Simulation summary

r2SCAN run on zinc indium gallium oxide Zn3InGaO6 (space group R3m, no. 160), (11-20)-oriented surface, Zn3InGaO6-terminated, with Zn3InGaO6 beneath finished: surface formation energy = 1.19 J/m²
r2SCAN run on orthorhombic dicobalt phosphide finished: mean atomic volume = 10.6 Å³ per atom [experimental value: volume = 10.92 Å³/atom (diffraction)]
r2SCAN with HSE06 band edges run on geikielite (magnesium titanate) (space group R-3, no. 148), F_O (remark: further charges may be stable) finished: ZPL (h⁺ capture at q = 0) = 4.02 eV, d_FC (hole capture, initial charge state 0) = 0.98 eV, mean energy of the phonons coupled to hole capture by a centre of charge 0 = 73 meV, S (Huang–Rhys, lower bound) for h⁺ capture at q = 0 = 13.5, classical barrier for nonradiative hole capture in charge state 0 = 2.36 eV, PL band maximum ħω_max for radiative capture of a VBM hole in charge state 0 = 3.04 eV
r2SCAN+rVV10 run on (001)-oriented Ag2Ga2Te3Se surface (space group C2, no. 5), Te-terminated, with Ga beneath, from the bulk band edges finished: EA = 4.52 eV
r2SCAN with HSE06 band edges run on BeSiAsP (space group Cc, no. 9), V_As, at the defect's most favorable μ limit finished: E_form (E_F at midgap) = 2.75 eV
r2SCAN+U run on GdTi0.25Ga0.75O3 (space group Pnma), random alloy finished: mean atomic volume = 11.4 Å³ per atom
HSE06 run on HZO (HfZrO4) (space group Pc, no. 7), (La_Zr–Sr_Hf) defect complex, ordered arrangement of the alloy atoms (remark: the host may rearrange around La_Zr–Sr_Hf(+2); the host may rearrange around La_Zr–Sr_Hf(+1)) finished: (2+/1+) double donor level above the valence band = 0.46 eV, (2+/1+) double donor level below the conduction band = 5.12 eV
r2SCAN+rVV10 with HSE06 band edges run on α-tin selenide, Mg_Sn, at the defect's most favorable μ limit finished: E_form (E_F at midgap) = 0.91 eV
r2SCAN with HSE06 band edges run on orthorhombic perovskite calcium zirconium sulfide, F_S, multiplicity 4, Wyckoff letter c, fractional position 0.46, 0.25, 0.63 finished: (1+/0) donor level above the valence band = 2.02 eV, (1+/0) donor level below the conduction band = 0.00 eV
r2SCAN+rVV10 with HSE06 band edges run on magnesium cadmium telluride MgCd3Te4 (space group P-43m, no. 215), F_Te finished: ZPL of the conduction-band-to-defect transition (initial charge state 0) = 1.03 eV, lattice relaxation energy for electron capture by the 0 charge state = 0.83 eV, average vibrational quantum for electron capture by a centre of charge 0 = 13 meV, lower limit on the Huang–Rhys factor for electron capture by a center of charge 0 = 62.9, classical ΔE_b for nonradiative electron capture at charge 0 = 0.01 eV
r2SCAN run on ScAg2Al (space group Fm-3m), (111) surface, ending in Sc over Ag finished: E_vac − E_F = 2.88 eV
HSE06 run on ZrO2, Ge migration by the interstitial mechanism, monoclinic, charge 0 (remark: this method missed its lab check) finished: migration energy within the (1 0 0) plane = 2.57 eV
r2SCAN with HSE06 band edges run on KNa2O(OH) (space group I4mm, no. 107), V_O, Wyckoff position 2a (0, 0, 0.36) (remark: further charges may be stable) finished: (2+/1+) double donor level above the valence band = 1.66 eV, (2+/1+) double donor level below the conduction band = 2.18 eV, (1+/0) donor level above the valence band = 2.11 eV, (1+/0) donor level below the conduction band = 1.73 eV
r2SCAN with HSE06 band edges run on tetragonal BaO2 (space group I4/mmm), F on O's site (remark: further charges may be stable) finished: ZPL of the conduction-band-to-defect transition (initial charge state 0) = 2.39 eV, lattice relaxation energy for electron capture by the 0 charge state = 1.25 eV, average vibrational quantum for electron capture by a centre of charge 0 = 85 meV, lower limit on the Huang–Rhys factor for electron capture by a center of charge 0 = 14.8, classical ΔE_b for nonradiative electron capture at charge 0 = 0.26 eV, E_em (radiative e⁻ capture, initial charge 0) = 1.14 eV
r2SCAN with HSE06 band edges run on silver zinc aluminum sulfide AgZn2AlS4 (space group I-42m, no. 121), Ni_Zn, at the defect's most favorable μ limit finished: formation energy in the +2 charge state with the Fermi level at the valence band maximum = 0.58 eV, formation energy in the +1 charge state with the Fermi level at the valence band maximum = -0.09 eV, formation energy in the 0 charge state with the Fermi level at the valence band maximum = 0.36 eV, formation energy in the -1 charge state with the Fermi level at the valence band maximum = 2.56 eV, formation energy in the -2 charge state with the Fermi level at the valence band maximum = 6.27 eV
r2SCAN run on Co2Fe0.5Ta0.5Ga (space group Fm-3m, no. 225), random alloy finished: mixing energy = 26.0 meV per atom, Ω (regular solution model) = 0.415 eV per shared site, net spin moment m_s = 0.88 μ_B/atom, ρ_calc = 10.4 g/cm³, V/V_Vegard − 1 = 0.6 %
r2SCAN run on La-Fe-Al compound LaFe2Al8 (space group Pbam, no. 55), (010)-oriented surface, Al-terminated, with LaAl, Al, Al, Al, Fe, Fe, Al and 3 Al beneath finished: surface formation energy = 1.62 J/m²
r2SCAN with HSE06 band edges run on magnesium cadmium zinc oxide Mg6CdZnO8 (space group P4/mmm, no. 123), V_Cd (remark: further charges may be stable) finished: number of unpaired spins in charge state -1 = 1, number of unpaired spins in charge state -2 = 0.00
r2SCAN run on Mo-Ru compound MoRu3 (space group P-6m2, no. 187), dilute Mn solute (remark: it replaces Mo) finished: enthalpy of solution at saturation = 0.03 eV, volume change = -2.6 Å³ per solute atom, solute magnetic moment = 3.1 μB
r2SCAN with HSE06 band edges run on MgZnSeS (space group R3m, no. 160), Cr_Mg finished: (1+/0) donor level above the valence band = 0.91 eV, (1+/0) donor level below the conduction band = 2.11 eV, (0/1−) acceptor level above the valence band = 2.33 eV, (0/1−) acceptor level below the conduction band = 0.70 eV
r2SCAN run on scandium carbide Sc4C5 (space group Pbam, no. 55), (010)-oriented surface, C-terminated, with Sc, C and C beneath and, on the other side, Sc-terminated, with C and Sc beneath finished: avg. surface energy γ_s = 2.00 J/m², tensile surface stress averaged over both faces and all in-plane directions = 0.6 N/m
HSE06 run on ordered zinc blende SiGe, Sb_i diffusion, charge state +1 (remark: In r2SCAN a form with the displaced host atom further from the guest, or the host further rearranged, lies up to 0.2 eV below the lowest compact form; In r2SCAN the search met a form with two or more host atoms on other elements' sites, 1.3 eV under the path's top) finished: ΔE_m for three-dimensional migration = 1.07 eV
r2SCAN run on barium platinum titanium oxide Ba4PtTi2O10 (space group Cmce, no. 64) finished: mean atomic volume = 15.0 Å³ per atom [experimental value: volume = 14.81 Å³/atom (diffraction)]
r2SCAN run on lanthanum osmium oxide La3Os2O10 (space group C2/m, no. 12), (111)-oriented surface, terminated by half a plane of O, with O, La, OsO, O and O beneath, from the bulk band edges finished: ionization potential (IP) = 5.00 eV